Rb$_{4}$SiSe$_{4}$ (P4$_{2}$/nmc, No. 137) / r²SCAN+rVV10 / m$_{e}$* (DOS) 0.34 m_e / effective conduction band density of states (300 K) 5e+18 cm^-3 / energy separation to the next conduction band 0.33 eV / m$_{h}$* 8.4 m_e / hole DOS effective mass 10 m_e / N$_{v}$ at 300 K 8.4e+20 cm^-3
Pt$_{3}$Fe (Cmmm, No. 65) / r2SCAN / formation enthalpy -0.2 eV/atom [experiment: Pt3Fe (Pm-3m): formation enthalpy = -82.78 kJ/mol (high-temperature direct synthesis calorimetry)]
InAu$_{5}$Sc$_{6}$ (Immm, No. 71) / r2SCAN / bare plasma frequency ω$_{pl}$ 4.04 eV / r.m.s. Fermi speed 4.67 ×10⁵ m/s / ρ$_{0}$ × λ 14.8 ×10⁻¹⁶ Ω m² / min. plasma freq. 3.92 eV / max. plasma freq. 4.27 eV / ρ$_{0λ}$ along the best axis 13.7 ×10⁻¹⁶ Ω m²
orthorhombic calcium bromide / r²SCAN+rVV10 / B$_{0}$ 26 GPa
pyrite-type SiN$_{2}$ / r2SCAN / K/μ 0.95 / speed of longitudinal sound waves 14.1 km s⁻¹ / transverse sound velocity 9.31 km s⁻¹ / v$_{m}$ 10.2 km s⁻¹ / Debye temperature 1564 K / lower limit of lattice thermal conductivity 4.8 W/(m·K)
Ru$_{2}$NiSrO$_{8}$ (C2/m, No. 12) / r²SCAN+U / net magnetic moment μ 0.0 μB/atom
PbRaTeO$_{6}$ (P312, No. 149) / r2SCAN / mean Bader atomic volume of radium 30.7 Å³ / mean Bader atomic volume of lead 14.4 Å³ / mean Bader atomic volume of tellurium 8.8 Å³ / mean Bader atomic volume of oxygen 16.7 Å³
MgCr$_{2}$O$_{10}$P$_{2}$ (P-1, No. 2) / HSE06 / theoretical smallest direct gap 1.63 eV
FeMnSrAs$_{2}$ (I-4m2, No. 119) / r2SCAN / 11 component of the elastic stiffness tensor in Voigt notation 111 GPa / 12 component of the elastic stiffness tensor in Voigt notation 31.5 GPa / 13 component of the elastic stiffness tensor in Voigt notation 35.4 GPa / 33 component of the elastic stiffness tensor in Voigt notation 85.2 GPa / 44 component of the elastic stiffness tensor in Voigt notation 18.9 GPa / 66 component of the elastic stiffness tensor in Voigt notation 37.4 GPa
Sn$_{2}$Ti$_{3}$ScN$_{2}$ (P3m1, No. 156) / r2SCAN / small-sphere absorption in water over the 400–700 nm range 17 μm²/μm³ / small-sphere absorption in water over the 700–1350 nm range 6.0 μm²/μm³
Ba3Bi4 (Cmcm) / r²SCAN+rVV10 / ε$_{1}$ at 633 nm 2.6 / optical dielectric constant (imaginary part, 633 nm) 17
AuV$_{15}$ (Pmmm, No. 47) / r2SCAN / bulk modulus of elasticity 194 GPa